DFT results

Gd2CCl (space group R-3m); GGA-PBEsol; a-axis resistivity at 300 K: 24 μΩ·cm; resistivity ρ_c at T = 300 K: 58 μΩ·cm
ZrRhCu2 (space group I4/mmm); r2SCAN meta-GGA; a-axis resistivity at 300 K: 11 μΩ·cm; resistivity ρ_c at T = 300 K: 19 μΩ·cm
mitrofanovite Pt3Te4; PBEsol + spin-orbit coupling; a-axis resistivity at 300 K: 13 μΩ·cm; resistivity ρ_c at T = 300 K: 40 μΩ·cm; vs observed: resistivity 26 μΩ cm (trigonal layered mitrofanovite, single crystal, in the basal plane, 295 K, four-point probe)
α-WB (space group I41/amd); r2SCAN meta-GGA; a-axis resistivity at 300 K: 14 μΩ·cm; resistivity ρ_c at T = 300 K: 19 μΩ·cm; vs observed: WB (β, Cmcm): resistivity 86 μΩ cm; WB (β, orthorhombic Bf CrB-type, Cmcm): resistivity 25 μΩ cm